Calculated properties

At the LAK level, PtNi₃Ge₂ (#187) (remark: doubtful: it includes the strain energy of another functional's geometry) shows an enthalpy of formation of -0.12 eV per atom. At the HSE06 level, Mo₂Co₂Al (#71) shows a mean atomic volume of 13.1 A^3/atom. At the HSE06 level, Cu₂HgSnSeTe₃ (#40) shows a calculated minimum direct band gap of 0.260 eV. At the RPA@r²SCAN level, rock-salt ScP (Fm-3m) shows an energy per atom referenced to the NiAs-type structure of -95.64 meV per atom. According to WC, Ti₃CoPd₂Ge₃ (#38) (remark: doubtful: it includes the strain energy of another functional's geometry) has an enthalpy of formation of -0.70 eV per atom. According to PET-OMat-S (machine-learned potential), Rb₄HfS₄ (#121) (P = 2 GPa) has a mean atomic volume of 37.3 A^3/atom. At the mBJ level, SbNS₂F₆ (#12) (P = 4 GPa) shows a calculated E_gap of 2.96 eV. According to MGGAC, GaVSe₄ (#30) has a density of states within about 0.4 eV of the Fermi energy of 0.484 states/eV per atom. At the BEEF-vdW level, LaPt₂Ni (#123) shows a Debye temperature Θ_D from the average sound velocity of 233.7 K. At the AM05 level, Mn₃Sn (#225) (remark: not the ground state) shows a total magnetic moment per atom of 2.42 μB per atom. At the r2SCAN level, Ti₂Rh₂ZnCu (#12) shows a density of states within about 0.2 eV of the Fermi energy of 0.625 states/eV per atom. At the PBEsol+DMFT level, La₂Ni₂SnSiAs₂ (#99) shows a calculated E_gap of 0.00 eV. At the PBEsol level, AgNi₂VS₄ (#111) (biaxially strained by +1% in the (001) plane) shows a unit cell dimension a of 5.311 Å, a lattice parameter c of 5.650 Å, a D_calc of 4.215 g/cc, an avg. NN distance r_NN of 2.243 Å, a min. Ni–1NN distance of 2.207 Å and a distance from Ni to its farthest first-shell neighbor of 2.207 Å. According to rev-vdW-DF2, BN (#42) has an electron effective mass m* of 0.47 m_0. At the rVV10 level, Ga4Al4Se7S (P3m1) (+4.5% biaxial strain in the (0001) plane) shows a mean atomic volume of 26.7 A^3/atom. According to PBEsol, Ag₇Pb (#225) has an enthalpy of formation of 0.06 eV per atom. At the PBEsol level, Os₃Ge (#194) shows an enthalpy of formation of 0.49 eV per atom. At the r2SCAN level, CuAu-type CuGaTe₂ (remark: doubtful: the gap is so narrow that the bands may be crossed or inverted) shows a calculated minimum direct band gap of 0.200 eV. In the lab, CuGaTe2 (I-42d) shows a band gap of 1.2 eV. At the HSE06@PBE level, Mg₃Cd₂Zn₃O₈ (#8) shows a calculated E_gap of 2.06 eV. According to PBEsol, YCuSTe (R-3m) has a mean atomic volume of 22.8 A^3/atom. According to r2SCAN, Ru₄PtNi (#6) (ordered Pm structure) has a calculated E_gap of 0.00 eV. At the PBEsol level, Ta₃Ag (#223) shows a mean atomic volume of 17.4 A^3/atom. According to MACE-MPA-0 (machine-learned potential), Ti₄NbGa₃ (#139) has a mean atomic volume of 16.2 A^3/atom. At the PBEsol level, SrRh2Si2 (I4/mmm) shows a mean atomic volume of 17.4 A^3/atom.